| formula | symmetry | case | method | remark | result | measured |
|---|---|---|---|---|---|---|
| BYF (BaY2F8) | C2/m | - | r²SCAN | - | r2SCAN electronic dielectric constant 2.45 | - |
| Cd1 Ge1 K2 Te4 | I-42m | - | r2SCAN+rVV10 | - | K0 22 GPa | - |
| Ca1 Ge4 O9 | C2 | - | r2SCAN+rVV10 | - | ρ 4.69 g/cm3; energy above the convex hull of competing phases 48 meV per atom; crystal binding energy relative to isolated atoms 5.26 eV per atom | Ca1 Ge4 O9 (hexagonal): density 4.61 g/cm³ |
| B1 Hf1 Ru3 | Pm-3m | gap: HSE06, wavelength: 248, period: 100, width: 30, height: 150 | an index that was given by hand | with an index that was given by hand | WGP ER (λ = 248 nm) 28.9 dB; transmission of the wire grid at 248 nm 48 %; Re(ñ) of the film at 248 nm 1.93; imaginary part of the film's refractive index at 248 nm 2.59 | - |
| NaReO4 | I41/a | - | r2SCAN+rVV10 | - | volume per atom 13.3 Å3/atom | - |
| Nb1 Sb1 Zr1 | I4/mmm | - | r²SCAN | - | net magnetic moment μ 0.00 μB/atom | - |
| Cd3 I2 | C2/m | - | r2SCAN+D4 | - | G-modulus 10 GPa; elastic modulus (E) 26 GPa | - |
| La2BiTe | I41/amd | - | r2SCAN+rVV10, from the optical spectrum | - | conduction-electron plasma energy 3.75 eV | - |
| Cl3 La3 S1 | I4_132 | - | r2SCAN+rVV10 | - | volume per atom 27.4 Å3/atom | - |
| Pd4BiAs3 | Imm2 | - | r2SCAN+rVV10 | - | formation energy -0.32 eV per atom | - |
| BaCu2S2 | Pnma | - | r²SCAN | - | volume per atom 19.3 Å3/atom | volume 19.67 Å³/atom (diffraction) |
| Cd1 Mg1 O4 Zn2 | Pc | temperature: 900, bands: hse06, carriers: electrons, doping: 19 | phonons at Γ and the response to a field (r2SCAN) | - | DC dielectric constant specified in the AMSET settings 8.4; effective polar optical phonon energy 67 meV | - |
| Ge3 Pd1 Tb3 | C2/m | - | r²SCAN | 4f moments left out | net magnetic moment μ 0.00 μB/atom | - |
| Ba1 O3 Ta1 | Pm-3m | - | r2SCANh | - | ρ 8.93 g/cm3; energy above the convex hull of competing phases 60 meV per atom | - |
| Mo1 O12 Pr6 | R-3 | - | r²SCAN | - | κ_lat along the a axis at 300 K from the phonon Boltzmann equation in r2SCAN 2.86 W m-1 K-1; lattice thermal conductivity along the b axis at 300 K (BTE, r2SCAN) 2.86 W m-1 K-1; c-axis phonon thermal conductivity κph at T = 300 K (Boltzmann transport equation, r²SCAN meta-GGA) 3.64 W m-1 K-1; r2SCAN BTE mean free path Λ50 at 50% thermal conductivity accumulation at 300 K 40.1 nm; directionally averaged lattice thermal conductivity κl at 300 K for a monoisotopic composition (Peierls–Boltzmann equation, r2SCAN) 3.12 W m-1 K-1; proportion of heat-carrying phonon scattering due to four-phonon interactions in an r2SCAN BTE calculation at 300 K 6.6 % | - |
| YSc3O6 | P21/m | - | HSE | - | κL along the highest-κL direction (BTE, HSE06, 300 K) 8.73 W m-1 K-1 | - |
| zinc hydroxide phosphate (Zn2(PO4)(OH)) | P-1 | - | r²SCAN | - | volume per atom 10.8 Å3/atom | volume 10.82 Å³/atom (diffraction) |
| As1 Mn1 Rh1 | P-62m | - | r²SCAN | - | G-modulus 53 GPa; elastic modulus (E) 142 GPa | - |
| As2 Mg2 Zn1 | P3m1 | - | evGW0 | - | computed VBM–CBM gap 1.44 eV | - |
| Dy2 O11 Te4 | C2/c | - | HSE | - | formation energy -1.85 eV per atom | - |
| Cs1 La1 Se2 | R-3m | - | r²SCAN | - | κ_lat along the a axis at 300 K from the phonon Boltzmann equation in r2SCAN 2.38 W m-1 K-1; lattice thermal conductivity along the b axis at 300 K (BTE, r2SCAN) 2.38 W m-1 K-1; c-axis phonon thermal conductivity κph at T = 300 K (Boltzmann transport equation, r²SCAN meta-GGA) 1.42 W m-1 K-1; r2SCAN BTE mean free path Λ50 at 50% thermal conductivity accumulation at 300 K 14.2 nm; directionally averaged lattice thermal conductivity κl at 300 K for a monoisotopic composition (Peierls–Boltzmann equation, r2SCAN) 2.07 W m-1 K-1; proportion of heat-carrying phonon scattering due to four-phonon interactions in an r2SCAN BTE calculation at 300 K 10.2 % | - |
| ZnSnAsP | Cc | (11-1) surface | r2SCAN+rVV10 | may be polar | surface energy γ 1.00 J/m² | - |
| Zr3Ni4As4 | Pm | - | GGA-PBEsol | - | K0 150 GPa | - |
| Mg1 S3 Zn2 | Cmc2_1 | - | r²SCAN | - | r2SCAN Boltzmann-transport lattice thermal conductivity κl along the best-conducting direction at 300 K 16.80 W m-1 K-1 | - |
| As1 S1 Zr2 | R3m | - | r²SCAN | - | volume per atom 19.3 Å3/atom | - |
| Cd1 Cu2 S2 Se2 Si1 | C2 | - | GLLB-SC | - | computed Eg,dir − Eg (GLLB-SC) 0.00 eV | - |
| O4 Ti1 V1 | I4_1md | - | r2SCAN+U | - | maximum phonon frequency ω_max at the Gamma point (no NAC) 819 1/cm; fraction of the total IR intensity in the strongest line 47 %; IR intensity of the strongest mode 7351 km/mol per formula unit; total IR intensity per unit volume 258.95 km/mol per Å³ | - |
| La1 Mg1 O6 Sb1 Sr1 | Pc | - | HSE | - | frequency of the highest optical mode at Γ calculated with the HSE06 hybrid functional, neglecting LO–TO splitting 727 1/cm; HSE06 IIR of the most intense line 825 km/mol per formula unit; HSE06 total integrated infrared absorption intensity per unit volume 57.34 km/mol per Å³; HSE06-calculated ratio of the strongest infrared line's strength to the summed strength of all lines 11 % | - |
| AgZnGaTe3 | I-42d | temperature: 300 | r2SCAN+rVV10 | - | r2SCAN Boltzmann-transport lattice thermal conductivity κl along the best-conducting direction at 300 K 2.70 W m-1 K-1; directionally averaged lattice thermal conductivity κl at 300 K for a monoisotopic composition (Peierls–Boltzmann equation, r2SCAN) 2.51 W m-1 K-1; proportion of heat-carrying phonon scattering due to four-phonon interactions in an r2SCAN BTE calculation at 300 K 21.1 %; r2SCAN BTE mean free path Λ50 at 50% thermal conductivity accumulation at 300 K 121.8 nm; κ_lat along the a axis at 300 K from the phonon Boltzmann equation in r2SCAN 2.70 W m-1 K-1; lattice thermal conductivity along the b axis at 300 K (BTE, r2SCAN) 2.70 W m-1 K-1 | - |
| YBeBi | Cmcm | - | r2SCAN+rVV10 | - | current spin polarization (I_maj − I_min)/(I_maj + I_min) 0.00 %; rms Fermi velocity 5.82 10⁵ m/s; lowest intraband plasma frequency over all polarization directions 1.40 eV; ρλ product 17.2 10⁻¹⁶ Ω m²; ρ0λ along the optimal transport axis 7.8 10⁻¹⁶ Ω m²; resistivity times electron mean free path along the axis where the product is largest 126.8 10⁻¹⁶ Ω m² | - |
| Ag1 Al1 Cd2 Se4 | Pmn2_1 | - | HSE | - | computed VBM–CBM gap 1.90 eV | - |
| Ir3 Zn1 | P6_3/mmc | - | r²SCAN | - | ρ 18.92 g/cm3; energy above the convex hull of competing phases 191 meV per atom; crystal binding energy relative to isolated atoms 5.64 eV per atom; N(EF) 1.36 per eV per atom | - |